First-principles data

Crystal, Space group, Case, Theory, Remark, Result, expt.
Al5P2As3, R3m, "neutral Al-on-P antisite (site 2 of 2), 70-atom cell", PBE, -, mean outward shift of the defect site's first shell of neighbours 0.167 Å; largest shift of a host atom 0.186 Å, -
S2 Se2 V1 Zr1, Pm, "nanosheet, 1L nanosheet", PET-OMat-S (machine-learned potential), doubtful: it includes the strain energy of another functional's geometry, formation energy -1.05 eV/atom, -
Cs1 O2 Rb1, Imm2, "neutral O self-interstitial, supercell size: 32 atoms", HSE06@PBE, -, calculated widest gap near the Fermi level 3.588 eV; calculated gap between filled and empty levels 3.588 eV, -
O6 Pb2 Ti1 Zr1, P4mm, "P substituting for O (next to 1 Zr), 8.33% P-doped", PBE, -, lattice constant a 5.636 Å; lattice constant c 4.946 Å; mean distance from the doped site to its nearest neighbour 2.594 Å; change in volume per atom 10.16 %, -
Na4SSe, P4/mmm, "(101) surface, 11.5 Å film", PBE+D3(BJ), -, electron affinity 1.74 eV, -
Nb1 S2 Te2 W1, -, nanosheet, PBEsol, doubtful, work function 4.90 eV, -
Al8 Ru1 Ta1 Ti2, Amm2, "neutral Al vacancy (next to 6 Al, 2 Ru, 1 Ta and 3 Ti), supercell size: 36 atoms", PBE, -, density of states within about 0.4 eV of the Fermi level 0.531 states/eV per atom, -
In2SeS, R3m, "sheet, 4 layers", HSE06@PBE, -, calculated band gap 1.35 eV, -
Pt1 S2 Se2 Sn1, C2/m, -, vdW-DF2, -, density of states within about 0.2 eV of the Fermi level 0.046 states/eV per atom, -
Ge4 Si1 Sn3, P3m1, "neutral Ge vacancy (site 2 of 4), 32-site supercell, all Δμ = 0 relative to the elemental phases", optB88-vdW, doubtful: it includes the strain energy of another functional's geometry, formation energy 1.10 eV, -
MnP-type MoAs, -, "(100)-oriented surface, 12.1 Å thick layer", r2SCAN, doubtful: it includes the strain energy of another functional's geometry, surface energy 2.17 J/m2, -
WMo7N8, P-6m2, "B substituting for N (site 4 of 4), 3.12% B", r2SCAN, -, density of states within about 0.4 eV of the Fermi level 0.362 states/eV per atom, -
CaTiN2, I-42d, -, LDA, -, volume 13.5 Å³/atom, "CaTiN2 (Pmmn): volume 13.41 Å³/atom (293 K, diffraction)"
Cd1 Mg1 S1 Se1, R3m, "(11-20)-oriented surface, 8.3 Å thick layer", r2SCAN, -, electron affinity 3.70 eV, -
Ge1 S3 Sn4 Te2, R3m, "(010)-oriented surface, 8.3 Å thick layer", LDA, -, calculated smallest direct gap 0.886 eV, -
BiSbSeTe2, P2/m, "sheet, 1 layer", HSE06, -, ionization potential 5.37 eV, -
Mo1 N2 Nb1, P3m1, "(11-20)-oriented surface, 5.8 Å thick layer", PBE, -, work function 3.82 eV, -
Ni1 Se5 Ta2, Cmcm, "nanosheet, layer count 2", PBE+D3(BJ), -, work function 4.93 eV, -
Ni1 Ti1, P2_1/m, "(010)-oriented surface, 6.0 Å thick layer", PBEsol, -, density of states within about 0.2 eV of the Fermi level 1.354 states/eV per atom, -
Mo1 Si4 W1, P4/nmm, "(100)-oriented surface, 4.8 Å thick layer", PBE, -, surface energy 2.59 J/m2, -
Li1 O6 Sb1 Sn2, R3, "Nb substituting for Sn (site 1 of 2), 1 of 6 replaced", PBE, -, lattice constant a 5.636 Å; lattice constant c 14.40 Å; mean distance from the doped site to its 6 nearest neighbours 2.029 Å; change in volume per atom 1.853 %, -
PtAu, P-6m2, "(11-20) surface, 12.5 Å film", r2SCAN, -, work function 5.17 eV, -
Co1 Fe2 Ni5 Pt8, I-42m, -, LDA, -, calculated band gap 0.00 eV, -
Al4AsP3, P-43m, -, r2SCAN, -, Vickers hardness (empirical estimate) 7.503 GPa; longitudinal speed of sound in a polycrystal 7.522 km/s; transverse speed of sound in a polycrystal 4.284 km/s; elastic Debye temperature 512.7 K, -
Bi1 Sb1 Te3, C2/m, "nanosheet, 1L nanosheet", PBEsol+D3(BJ), -, electron affinity 4.36 eV, -
C6 Nb5 Ta1, P-6, "neutral Nb vacancy (site 2 of 4), 36-site supercell, all Δμ = 0 relative to the elemental phases", PBEsol, -, formation energy 6.59 eV, -
Hg1 Te1, F-43m, -, r2SCANh, -, calculated band gap 0.29 eV, "band gap 0.0 eV (zincblende, 298 K, zero-gap, direct)"
Al1 Ga1 N2, P3m1, "(11-20)-oriented surface, 7.9 Å thick layer", r2SCAN, -, ionization potential 5.93 eV, -
Bi1 Ca4 O1 Sb1, Cmcm, -, SevenNet-0 (machine-learned potential), -, bulk modulus 42 GPa, -
RuCoSi2, P21, "(100) surface, 4.6 Å film", PBE, -, mean distance to the nearest neighbour 2.327 Å; distance between the film's outermost nuclei 3.365 Å; shortest distance between two atoms 2.316 Å, -
Pt1 Te1, P6_3/mmc, "(10-10)-oriented surface, 18.3 Å thick layer", PBE, -, calculated band gap 0.00 eV, "bulk Pt1 Te1 (orthorhombic): band gap 0 eV (a metal, no gap)"
SnGeS2Se2, Pm, -, SCAN, doubtful: it includes the strain energy of another functional's geometry, formation energy -0.27 eV/atom, -